According to r2SCAN, Ni substituting for Cu in Ti2FePt2CuAl2 (P-4m2) (1 in 4) has a substitution energy of -0.36 eV.
According to PET-OMAD-S (machine-learned potential), AuCu (I4_1/amd, No. 141) has a ΔH_f of -0.04 eV per atom. In the lab, AuCu (P4/mmm) shows a formation enthalpy of -18 kJ/mol.
At the HSE06 level, CrClBr2 (C2/m) shows a theoretical band-gap energy of 2.95 eV.
According to HSE06, a (110)-oriented surface of TiRh8 (I4/mmm, No. 139) (11.4 Å film) has a density of states within about 0.2 eV of the Fermi energy of 0.856 states/eV per atom.